First-principles data

## Ga2Te2S (Cc, #9)
AMSET without the carriers' screening of phonons (r2SCAN's bands fitted to HSE06's, with spin-orbit coupling) results
share of polar phonons in the pure crystal's scattering of holes at 600 K: 94 %
ratio of the best axis's peak power factor with holes at 600 K by AMSET to the worst axis's at that doping: 1.6
peak power factor with holes at 600 K by AMSET along the best axis: 11.4 μW/(cm K²)
conductivity with 10¹⁹ holes per cm³ at 600 K by AMSET: 21 S/cm
mobility with 10¹⁹ holes per cm³ at 600 K by AMSET: 13 cm²/(V s)

## MgO (Fm-3m, #225), element: Mg
a learned potential, harmonic, on a structure that the potential relaxed and DFT didn't results
lowest optical phonon at Γ (negative if imaginary) by a learned potential: 416 cm⁻¹
highest phonon at Γ without the LO shift by a learned potential: 416 cm⁻¹
lowest phonon among the waves that double the cell (negative if imaginary) by a learned potential: 286 cm⁻¹
most imaginary phonon (negative, or 0 if there is none) by a learned potential: 0 cm⁻¹
top of the phonon spectrum by a learned potential: 751 cm⁻¹
mean phonon frequency by a learned potential: 412.1 cm⁻¹
experiment: highest zone-centre phonon 396 cm⁻¹ (rocksalt, single crystal, 300 K, infrared spectroscopic ellipsometry)